Compound	Symmetry	System	Method	Volume [Å³/atom]	observed
stannite-type copper cadmium tin selenide	-	uniaxial strain ε = +2% along [110]	PET-MAD-S 1.6+D3(BJ) (machine-learned potential)	24.3	unstrained Cu2CdSnSe4 (I-42m): volume 24.26 Å³/atom (diffraction)
CuPt-ordered InGaP2	R3m	-	PBEsol	22.7	-
Cu8SbAs3	Amm2	(010) biaxial strain, ε = +0.5%	PBE	15.1	-
CuAu-ordered InGaSb2	P-4m2	-	LDA	30.7	-
Co9NbTaTi	Amm2	uniaxial strain ε = +2% along [100]	SevenNet-0 (machine-learned potential)	12.0	-
vacancy-ordered double perovskite PdCs2I6	-	-	PBEsol	38.8	-
Al4Sb3P	P-43m	-	PBEsol	26.9	-
B2 PdCu	Pm-3m	-	PET-OMAD-S (machine-learned potential)	13.0	volume 13.34 Å³/atom (diffraction)
GeSiO4	I-4	-1% biaxial strain in the (001) plane	CHGNet 0.3.0 (machine-learned potential)	15.7	-
Si5Ge7	P3	-	LDA	20.8	-
In3Ag5Sb4	Pmm2	(001) biaxial strain, ε = +0.8%	PBEsol	22.8	-
Hg3SSeTe	P3m1	-	PET-OMat-S (machine-learned potential)	31.5	-
titanium dioxide	P3_221	uniaxial strain ε = +0.8% along [1-100]	PBEsol	19.7	unstrained TiO2 (P42/mnm): volume 10.39 Å³/atom (diffraction)
Si2GeSn	Pmma	uniaxial strain ε = +1.6% along [100]	LDA	23.5	-
SnSiO4	P2_1/c	-	rigid-ion Morse (force field)	10.1	-
CoNiPAs	Pmm2	at 4 GPa	r2SCAN	12.6	-